DFT results

PBE+D3(BJ) predicts that Hf3Ta2S6Se4 (P3m1) (+1.2% biaxial strain in the (0001) plane) has a lattice constant a of 3.586 Å, a lattice constant c of 29.26 Å, a density of 7.163 g/cm³, a mean distance to the nearest neighbour of 2.554 Å, a shortest distance from S to its first shell of neighbours of 2.505 Å and a longest distance from S to its first shell of neighbours of 2.524 Å. HSE06@PBE predicts that ordered InP0.5As0.5 (P3m1, #156) has a calculated smallest direct gap of 0.776 eV. PBEsol gives GeSiCSn (P3m1, #156) an energy of formation of 0.39 eV/atom. HSE06@PBE gives Bi2Te3 (R-3m, #166) ((0001) plane strained biaxially by -1.5%) a calculated smallest direct gap of 0.597 eV. In the lab, unstrained Bi2Te3 (R-3m) shows a smallest direct gap of 0.18 eV. MS2 gives TaSnS8 (P422) a density of states within about 0.2 eV of the Fermi level of 0.182 states/eV per atom. SevenNet-0 (machine-learned potential) predicts that Sr2SnPbO6 (I4/m, #87) has a lowest optical phonon at the zone centre (negative if imaginary) of -108.7 cm⁻¹. Stillinger-Weber (force field) predicts that ordered Cd0.5Zn0.5S (R3m, #160) (at the lattice parameters of CdZnSe2) (remark: without LO-TO splitting) has a top optical phonon of 393 cm-1. PET-OMAD-S (machine-learned potential) gives SrTiO3 (P63/mmc, #194) ((0001) plane strained biaxially by +1.2%) an energy relative to the unstrained cell of 3.219 meV/atom and a mean in-plane stress, positive in tension of 3.487 GPa. PBEsol predicts that ordered Sn0.25Ge0.5Si0.25O2 (P2/m, #10) ((001) plane strained biaxially by -0.5%) has a lattice constant a of 4.401 Å, a lattice constant b of 2.909 Å, a lattice constant c of 9.038 Å, a density of 6.027 g/cm³, a mean distance to the nearest neighbour of 1.865 Å and a shortest distance from Si to its first shell of neighbours of 1.785 Å. PET-OMat-S+D3(BJ) (machine-learned potential) predicts that Bi3TeSe2 (P-3m1, #164) has a bulk modulus of 39 GPa. LDA gives La2Co2O3Se2 (I4/mmm) (spins alternating (101) planes) a net moment of 0.00 μB/atom. MACE-MPA-0 (machine-learned potential) gives NbNiAl2 (I-4m2, #119) (under uniaxial strain of -1% in the [100] direction) a volume of 14.9 Å³/atom. optB88-vdW predicts that Mn3O4 (Fdd2, #43) has a calculated smallest direct gap of 0.736 eV. PET-OMat-S (machine-learned potential) gives InGa4YN6 (P3m1, #156) ((0001) plane strained biaxially by -1.5%) an energy relative to the unstrained cell of 5.334 meV/atom and a mean in-plane stress, positive in tension of -4.296 GPa. PBE predicts that purple plague (AuAl2) (at 3 GPa) has a volume of 18.1 Å³/atom. As measured, AuAl2 (Fm-3m) at ambient pressure has a volume of 18.00 Å³/atom (diffraction). PET-OMAD-S (machine-learned potential) predicts that SnSi3O8 (P3) (+3% biaxial strain in the (0001) plane, other dimensions held) has an energy relative to the unstrained cell of 6.559 meV/atom and a mean in-plane stress, positive in tension of 2.728 GPa.